Computed values

Crystal & Symmetry & System & Theory & Result & expt. \\
\hline
PbSn2Se3 & P-3m1 & -3% uniaxial strain along [0001] & PBEsol & lowest optical phonon at the zone centre (negative if imaginary) 40.41 cm⁻¹ & - \\
ZrTaAl2 & P4/mmm & - & PET-OMAD-S (machine-learned potential) & lowest optical phonon at the zone centre (negative if imaginary) 189.4 cm⁻¹ & - \\
RuRhCo2 & P3m1 & - & PET-OMat-S (machine-learned potential) & lowest optical phonon at the zone centre (negative if imaginary) 118.5 cm⁻¹ & - \\
ordered Al0.5Ga0.5N & P3m1 & - & r2SCAN & lowest optical phonon at the zone centre (negative if imaginary) 194.8 cm⁻¹ & - \\
RbTlBr4 & P2_1/c & - & PBEsol & lowest optical phonon at the zone centre (negative if imaginary) 19.22 cm⁻¹ & - \\
hexagonal FeTe & P6_3/mmc & - & PBE & lowest optical phonon at the zone centre (negative if imaginary) 112.8 cm⁻¹ & - \\
LuScCl6 & R3 & - & PET-OMat-S+D3(BJ) (machine-learned potential) & lowest optical phonon at the zone centre (negative if imaginary) 64.88 cm⁻¹ & - \\
MnZrO3 & R3c & - & rigid-ion Morse (force field) & lowest optical phonon at the zone centre (negative if imaginary) 139.1 cm⁻¹ & - \\
WTe2 & R3m & - & r2SCAN+rVV10 & lowest optical phonon at the zone centre (negative if imaginary) 124.7 cm⁻¹ & - \\
MoS2 & - & two-dimensional crystal, +0.8% biaxial strain in its plane & PBEsol & lowest optical phonon at the zone centre (negative if imaginary) 282.8 cm⁻¹ & - \\
MoRu2IrO8 & Cmm2 & - & PET-OMat-S (machine-learned potential) & lowest optical phonon at the zone centre (negative if imaginary) 173.2 cm⁻¹ & - \\
CoSi & Pmmn & - & PBE & lowest optical phonon at the zone centre (negative if imaginary) 173.1 cm⁻¹ & - \\
ZrSn2PtTe8 & C2/m & - & PET-OMAD-S (machine-learned potential) & lowest optical phonon at the zone centre (negative if imaginary) -76.57 cm⁻¹ & - \\
ordered Ba0.5Sr0.5Pd2Sb2 & C2/m & - & PET-OMAD-S (machine-learned potential) & lowest optical phonon at the zone centre (negative if imaginary) 38.09 cm⁻¹ & - \\
Tl3Cu5O4 & C2 & - & MACE-MPA-0 (machine-learned potential) & lowest optical phonon at the zone centre (negative if imaginary) 21.51 cm⁻¹ & - \\
TlBiO3 & Pbcm & - & r2SCAN & lowest optical phonon at the zone centre (negative if imaginary) -154.8 cm⁻¹ & - \\
Pt2Mg3 & P6_3/mmc & - & PET-OMAD-S (machine-learned potential) & lowest optical phonon at the zone centre (negative if imaginary) 43.52 cm⁻¹ & - \\
ThRu2Si2 & I4/mmm & - & PBEsol & lowest optical phonon at the zone centre (negative if imaginary) 109.3 cm⁻¹ & - \\
KNaWCl6 & F-43m & - & SevenNet-0 (machine-learned potential) & lowest optical phonon at the zone centre (negative if imaginary) -70.03 cm⁻¹ & - \\
PbFCl-type SrFBr & - & - & PBE & lowest optical phonon at the zone centre (negative if imaginary) 83.38 cm⁻¹; mean electronic relative permittivity 3.167; long-wavelength refractive index (mean over directions) 1.780; birefringence (extraordinary less ordinary index) -0.042 & refractive index = 1.728 (powder, at 589 nm, in the basal plane, grain immersion in white light) \\
SrGaSn & P6_3/mmc & - & MACE-MPA-0 (machine-learned potential) & lowest optical phonon at the zone centre (negative if imaginary) 35.57 cm⁻¹ & - \\
AsF5 & I4/m & at 1.5 GPa & PBE+D3(BJ) & lowest optical phonon at the zone centre (negative if imaginary) -95.66 cm⁻¹; mean electronic relative permittivity 2.281; long-wavelength refractive index (mean over directions) 1.510; birefringence (extraordinary less ordinary index) 0.087 & - \\
CoIr3Si4 & Pm & - & MACE-MPA-0 (machine-learned potential) & lowest optical phonon at the zone centre (negative if imaginary) 81.43 cm⁻¹ & - \\
wurtzite AlN & P63mc & at 10 GPa & PBE & lowest optical phonon at the zone centre (negative if imaginary) 236.8 cm⁻¹; mean electronic relative permittivity 4.453; long-wavelength refractive index (mean over directions) 2.110; birefringence (extraordinary less ordinary index) 0.052 & AlN (P63mc) at ambient pressure: electronic permittivity = 4.6, refractive index = 2.2 \\
NaCuSe & P4/nmm & - & RPBE & lowest optical phonon at the zone centre (negative if imaginary) 49.89 cm⁻¹ & - \\
Ga3PAs2 & Cm & -2% uniaxial strain along [010] & MACE-MPA-0 (machine-learned potential) & lowest optical phonon at the zone centre (negative if imaginary) 68.33 cm⁻¹ & - \\
HfSnO4 & P-4m2 & - & SevenNet-l3i5 (machine-learned potential) & lowest optical phonon at the zone centre (negative if imaginary) 39.93 cm⁻¹ & - \\
BiNbO4 & Cmmm & - & PBEsol & lowest optical phonon at the zone centre (negative if imaginary) -172.2 cm⁻¹; mean electronic relative permittivity 7.918; long-wavelength refractive index (mean over directions) 2.814 & - \\
CsAu2Br3 & Cmcm & - & PET-OMat-S (machine-learned potential) & lowest optical phonon at the zone centre (negative if imaginary) -43.68 cm⁻¹ & - \\
PbGeO4 & Pmn2_1 & - & SevenNet-0+D3(BJ) (machine-learned potential) & lowest optical phonon at the zone centre (negative if imaginary) 68.54 cm⁻¹ & - \\
TiIrO4 & Cmmm & +2% uniaxial strain along [001] & MACE-MPA-0 (machine-learned potential) & lowest optical phonon at the zone centre (negative if imaginary) -188.2 cm⁻¹ & - \\
Zn2SSe & P3m1 & - & PBE & lowest optical phonon at the zone centre (negative if imaginary) 60.82 cm⁻¹ & - \\